At the LDA (VWN) level, LaAgInGa₂ (Imm2) shows a density of states N(E) averaged over approximately E_F ± 0.2 eV of 0.281 states/eV per atom. According to PBEsol, Ga₆P₃As₂Sb (Pmm2) has a bulk modulus K of 73 GPa. At the PET-OMat-S (machine-learned potential) level, SiSe₂ (I4̄2d) shows a volume per atom of 27.8 Å³ per atom. When SiSe2 (Ibam) is measured, the volume is 28.25 Å³/atom (diffraction). According to PBEsol0, K₄STe (R3̄m) has a calculated direct gap E_g,dir of 3.458 eV. According to HSE06, SrPdCuGe₂ (I4̄m2) (external pressure of 8 GPa) has a density of states N(E) averaged over approximately E_F ± 0.2 eV of 0.334 states/eV per atom. According to r²SCAN, CaZrHf₂O₇ (C2) ((001) plane strained biaxially by +1%) has a lowest q = 0 optical phonon frequency ν_opt (minus sign if imaginary) of 55.39 cm⁻¹. At the r²SCAN level, TaCu3 (P4/mmm) shows a length of lattice vector a of 2.801 angstrom, a c-axis lattice parameter of 6.716 angstrom, a D_calc of 11.71 g/cm³ and a mean nearest-neighbour distance of 2.537 angstrom. At the r²SCAN level, WRuCoNi (Pmmm) shows a density of states N(E) averaged over approximately E_F ± 0.2 eV of 0.603 states/eV per atom, an average Fermi velocity of 3.611 10⁵ m/s, a spin polarization near E_F of 20.99 % and a largest single-site spin moment (m_max) of 1.192 μ_B.